Calculated properties

Within optB88-vdW, D03 Fe3Ge is found to have a magnetic moment per atom of 1.29 Bohr magnetons per atom. In experiments on it, the saturation moment per atom is 1.323 μB (saturation magnetisation).

CoPdNi4 in Cmmm, orthorhombic (+2.25% biaxial strain in the (001) plane) was studied in DFT-LDA, where its magnetic moment per atom equals 0.78 Bohr magnetons per atom.

MnAu5 in Cmmm, orthorhombic was studied in vdW-DF-C09, where its magnetic moment per atom equals 0.72 Bohr magnetons per atom.

Within r²SCAN, CrZrCN in R3m, rhombohedral (remark: not the ground state) is found to have a magnetic moment per atom of 0.68 Bohr magnetons per atom.